Simulation summary

r2SCAN+SOC gives the hexagonal YAuSi (11-20) surface in P-6m2, no. 187 (6.4-Å-thick slab) an average DOS within approximately ±0.2 eV of the Fermi level of 0.562 states/eV per atom. DFT-r2SCAN predicts that the tetragonal V3W5 (110) surface in P4/mmm, no. 123 (8.7-Å-thick slab) has an electron work function of 4.83 eV. DFT-HSE06 predicts that the tetragonal Zr3ZnIn2 (110) surface in P4/mmm, no. 123 (8.7-Å-thick slab) has an average DOS within approximately ±0.2 eV of the Fermi level of 0.781 states/eV per atom. PET-MAD-S 1.6 (machine-learned potential) gives tetragonal Ba2MgS2I2 in I4/mmm, no. 139 a cell volume per atom of 32.1 A^3/atom. DFT-HSE06 gives Va_{O}^0 (next to 2 Ta) in tetragonal Sr2TaO4 in I4/mmm, no. 139 (35-atom supercell, elemental reference states) (remark: doubtful: it includes the strain energy of another functional's geometry) a formation energy E_f of 4.61 eV. HSE03 gives the (010) surface of Nb3WMo6 in P21/m (9.0 Å film) an electron work function of 4.47 eV. r2SCAN+rVV10 gives Cu_{Zn} in tetragonal Sc4Co3Zn in P4/mmm, no. 123 (1 out of 4) (remark: doubtful) a total spin moment ms of the cell of 3.115 μ_B. DFT-r2SCAN gives a neutral Co-on-Ti antisite in TiCo4Cu in F-43m (24-atom cell) (remark: doubtful) an average nearest-neighbor outward relaxation at the defect site of -0.022 angstrom and a maximum atomic displacement in the host lattice of 0.023 angstrom. vdW-DF3-opt1 predicts that the tetragonal MoIr3Al2 (110) surface in P4/mmm, no. 123 (4.1-Å-thick slab) has an electron work function of 5.09 eV. TM predicts that a (100) thin film of InAl2P2As (~8 Å thick, indexed on the ordered crystal's axes, outermost As replaced by Sb) has an ionization potential (IP) of 4.89 eV. DFT-r2SCAN predicts that the tetragonal Ti2MoFe (110) surface in P4/mmm, no. 123 (6.4-Å-thick slab) (remark: doubtful) has a γ_surf of 2.28 J m-2. DFT-r2SCAN predicts that Ni substituting for Mn in MnBiAsO5 in P-1 (1 in 4) has a substitution energy E_sub of 1.86 eV. TASK predicts that Sc_{Gd} (site 1 of 3) in B-type Gd2O3 (8.33% Sc doping) has a total spin moment ms of the cell of 77 μ_B and a largest atomic spin magnetic moment of 6.750 μ_B. DFT-r2SCAN gives a (0001) thin film of Hf2Se (~12 Å thick, outermost Hf replaced by Zr) an electron work function of 4.12 eV. DFT (LDA) gives a free-standing 2D crystal of monoclinic ScBr2I in C2/m, no. 12 (2L) a calculated band gap of 2.49 eV. DFT-r2SCAN predicts that Va_{S}^0 in monoclinic ordered CdS0.25Se0.75 in C2/m, no. 12 (32-atom supercell, elemental reference states) has a formation energy E_f of 2.43 eV. DFT (LDA) gives a (11-20) film of MgHgI2 (about 8 Å thick (on the ordered crystal's own axes)) an ionization potential (IP) of 5.16 eV. DFT-r2SCAN predicts that monoclinic MnAgIn2Se3S in Cm, no. 8 has an average DOS within approximately ±0.4 eV of the Fermi level of 0.299 states/eV per atom, a spin polarization near the Fermi level of -43.23 % and a largest atomic spin magnetic moment of 4.174 μ_B. DFT-HSE06 predicts that Mg_{Bi} in monoclinic Bi2Se3O10 in C2/c, no. 15 (1 out of 4) has a calculated largest energy gap near the Fermi level of 3.755 eV, a calculated energy separation between the highest filled and lowest empty states of 1.305 eV, a total spin moment ms of the cell of 1 μ_B and a largest atomic spin magnetic moment of 0.245 μ_B. DFT-HSE06 predicts that a free-standing 2D crystal of ordered WS1.5Te0.5 has a calculated largest energy gap near the Fermi level of 2.105 eV and a calculated energy separation between the highest filled and lowest empty states of 2.105 eV. PET-MAD-S 1.6 (machine-learned potential) predicts that scheelite-type YVO4 in I41/a has a cell volume per atom of 11.8 A^3/atom. In the lab, YVO4 (I41/amd) shows a volume of 13.28 Å³/atom (diffraction). optPBE-vdW predicts that the rhombohedral RuTlF6 (11-20) surface in R-3m, no. 166 (7.7-Å-thick slab) has an EA of 7.05 eV. DFT-PBEsol predicts that the trigonal RhPt2Ga2 (0001) surface in P-3m1, no. 164 (10.4-Å-thick slab) (remark: doubtful) has an average DOS within approximately ±0.2 eV of the Fermi level of 0.422 states/eV per atom. LAK predicts that a free-standing 2D crystal of ordered Hf0.5Zr0.5STe has an EA of 4.79 eV. HISS gives the rhombohedral ordered Mg0.2Zn0.8S0.8Te0.2 (11-20) surface in R3m, no. 160 (5.9-Å-thick slab) a calculated lowest direct band-gap energy E_dir of 3.440 eV. DFT-HSE06 gives the (110) surface of Cu2In2Sb in C2/m (10.5 Å film) an average DOS within approximately ±0.2 eV of the Fermi level of 0.241 states/eV per atom. r2SCAN+D3(BJ) gives the tetragonal Al2CS (110) surface in I-42d, no. 122 (8.9-Å-thick slab) an EA of 3.83 eV. DFT-PBEsol gives Gd_{Fe}^0 in tetragonal GdFe2B2 in I4/mmm, no. 139 (25 atoms per supercell) an average nearest-neighbor outward relaxation at the defect site of 0.375 angstrom and a maximum atomic displacement in the host lattice of 0.749 angstrom. PBEsol+U gives zircon-type NdCrO4 a net spin moment of 0.67 Bohr magnetons per atom. DFT-HSE06 predicts that monoclinic Ag5InF8 in C2/m, no. 12 has a calculated largest energy gap near the Fermi level of 2.333 eV and a calculated energy separation between the highest filled and lowest empty states of 2.333 eV. r2SCAN+SOC predicts that the (010) surface of Sc2InN3 in Pmmn (9.1 Å film) (remark: doubtful: it includes the strain energy of another functional's geometry) has a γ_surf of 1.17 J m-2. DFT-r2SCAN predicts that As_{N} in rhombohedral Ba4N2FBr in R-3m, no. 166 (1 out of 8) has a substitution energy E_sub of -0.47 eV.